First-principles data

[DFT-HSE06] In2AgSr in R3m (remark: without LO-TO splitting): top zone-centre optical mode = 152 1/cm
[DFT-PBEsol] ZnNa3F6 in C2/m: formation energy from the elements = -2.32 eV/atom
[DFT-PBEsol] MgCdInBi in Pmmm: volume per atom = 24.8 A^3/atom
[DFT-PBEsol] Na3SbSe4 (sodium tetraselenoantimonate) in I-42m: volume per atom = 32.6 A^3/atom [experiment: Na3SbSe4 (I-43m): volume 26.38 Å³/atom (diffraction)]